At the r2SCAN+U level, Mn3O5F [P-1] shows a mean atomic volume of 9.8 Å³ per atom.
According to r2SCAN meta-GGA, Zr3V2Ga4 [Pnma] has a mean atomic volume of 17.5 Å³ per atom. In experiments on it, the volume is 17.62 Å³/atom (diffraction).
At the r2SCAN meta-GGA level, TiNi4Ir [C2/m] shows a bulk modulus B of 234 GPa.
According to r2SCAN meta-GGA, Ti3FeB7 [Cmcm] has a ħω_p of 3.02 eV, a root-mean-square Fermi velocity of 2.98 ×10⁵ m/s, an electrical resistivity times electron MFP of 17.0 ×10⁻¹⁶ Ω m², a ħω_p,min of 2.52 eV, a maximum Drude plasma frequency of 3.66 eV and a resistivity–mean free path product along the best axis of 12.3 ×10⁻¹⁶ Ω m².
According to r2SCAN meta-GGA, Ba3Mg4Si4 [Immm] has a color coordinate L* of 78, a colour parameter a* of -2, a CIE b* of -2 and a CIELAB chroma C* of 3.
At the r2SCAN meta-GGA level, V5Sb4 [I4/m] shows a ħω_p of 2.17 eV, a root-mean-square Fermi velocity of 3.51 ×10⁵ m/s, an electrical resistivity times electron MFP of 39.4 ×10⁻¹⁶ Ω m², a ħω_p,min of 0.90 eV, a maximum Drude plasma frequency of 3.54 eV and a resistivity–mean free path product along the best axis of 15.4 ×10⁻¹⁶ Ω m².
According to r2SCAN+rVV10, Ac2GeBr2 [P-3m1] has a DOS effective mass md* of the conduction band of 1.1 m_e, an effective density of states in the conduction band at 300 K of 2.7e+19 per cm³, an E_CB2 − E_CB1 of 2.21 eV, an effective hole mass of 1.2 m_e, a valence-band density-of-states effective mass of 7.5 m_e and an effective density of states at the valence band edge at 300 K of 5.1e+20 per cm³.
At the r2SCAN meta-GGA level, Mo2Pt9Zn [P4/mmm] shows a logarithmic volume derivative of the magnetic moment of 0.83 and a bulk modulus of 258 GPa.
According to r2SCAN meta-GGA, Cd2OSe [Cmc21] has an elastic constant C44 of 18.7 GPa, an elastic constant C55 of 18.1 GPa and an elastic constant C66 of 2.3 GPa.
At the r2SCAN+rVV10 level, Bi3InTe4 [Pm] shows an E_f of -0.25 eV per atom.
At the r2SCAN meta-GGA level, Na3LaTb2S6 [C2/m] shows a principal component of the electric field gradient at the lanthanum site of 5.59 ×10²¹ V/m², an EFG asymmetry parameter η at the La site of 0.11, a size of the La NMR quadrupolar coupling CQ of 27.8 MHz and a highest nuclear quadrupole resonance frequency of lanthanum of 5.96 MHz.
At the r2SCAN+rVV10 level, Rb2AmBr6 [C2/m] shows an occupation n_4p per Rb atom of 6.0, a Rb 4p-band center vs. VBM (occupied states) of -9.68 eV, an occupation n_6d per Am atom of 2.2, an occupation n_5f per Am atom of 6.1, an Am 5f-band center vs. VBM (occupied states) of -1.33 eV and an occupation n_4p per Br atom of 5.4.
According to r2SCAN meta-GGA, the 99Ru Mössbauer spectrum of LaRuGa3 [Pm-3m] has a Ru isomer shift δ (vs. Ru metal) of -0.27 mm/s and an e²qQ for Ru of 0.00 mm/s.
At the r2SCAN+rVV10 level, YPSe2S2 [P-1] shows a bulk modulus B of 22 GPa.
According to r2SCAN+U+rVV10, Cs2RbCr2Cl7 [I4/mmm] has an occupation n_5p per Cs atom of 6.0, a normalized first moment of the occupied Cs 5p projected density of states about EF of -8.78 eV, an occupation n_4p per Rb atom of 6.0, a normalized first moment of the occupied Rb 4p projected density of states about EF of -11.19 eV, an occupation n_3d per Cr atom of 4.6 and a normalized first moment of the occupied Cr 3d projected density of states about EF of -2.55 eV.
At the r2SCAN meta-GGA level, Hf2ZrCo3 [P4/mmm] shows a μ0M of 0.35 T and a spin polarisation at the Fermi level of 60 %.
According to r2SCAN meta-GGA, Y4N3F [Cmmm] has a worst-axis ρ0λ of 20.2 ×10⁻¹⁶ Ω m².
At the r2SCAN+rVV10 level, La4RhPtTe2 [P2/m] shows an elastic constant C44 of 21.2 GPa, an elastic constant C55 of 23.8 GPa, an elastic constant C66 of 26.8 GPa, an elastic constant C15 of -6.7 GPa, an elastic constant C25 of 7.1 GPa and an elastic constant C35 of 0.0 GPa.
According to r2SCAN+rVV10, C10H22N2O [C2/c] has an occupation n_2p per N atom of 3.9 and a N 2p-band center vs. VBM (occupied states) of -4.02 eV.
According to r2SCAN meta-GGA, NaSc3(H2PO3)6(HPO3)2 [P-1] has a nearest-neighbour bond length d(H–O) of 0.98 angstrom, a nearest-neighbour bond length d(H–P) of 1.40 angstrom, a nearest-neighbour bond length d(P–O) of 1.50 angstrom, a nearest-neighbour bond length d(Sc–O) of 2.06 angstrom and a nearest-neighbour bond length d(Na–O) of 2.33 angstrom.
At the r2SCAN meta-GGA level, Sc6AuIn5 [Cmmm] shows an average net Bader charge per Sc atom of 1.33 e, an average net Bader charge per Au atom of -1.88 e and an average net Bader charge per In atom of -1.23 e.
According to r2SCAN+rVV10 shifted to the HSE06 gap, TlHg5Cl11 [C2/m] has a direct optical absorption onset E_onset at 1 μm⁻¹ of 4.36 eV, a calculated absorption onset energy minus bandgap of 0.65 eV, a direct optical absorption onset E_onset at 10 μm⁻¹ of 4.91 eV, an α_dir(589 nm) of 0.00 per μm and a limiting efficiency of a 0.5-micrometre-thick solar cell based on the direct absorption spectrum of 0.0 %.
According to r2SCAN+rVV10, USn2Cl8 [C2/m] has an abs(m_spin) on U (SOC) of 1.75 Bohr magnetons.
At the r2SCAN meta-GGA level, ScWB2 [P2/c] shows an unscreened free-carrier plasma energy ħω_p of 3.37 eV, a smallest principal Drude plasma energy ħω_p of 3.20 eV, a lowest volume plasmon energy Ep of 21.66 eV, a solar absorptance at zero transmittance of 48 %, a light transmittance τv of a 10 nm layer of 24 % and an energy width ΔE of the hyperbolic window of 0.00 eV.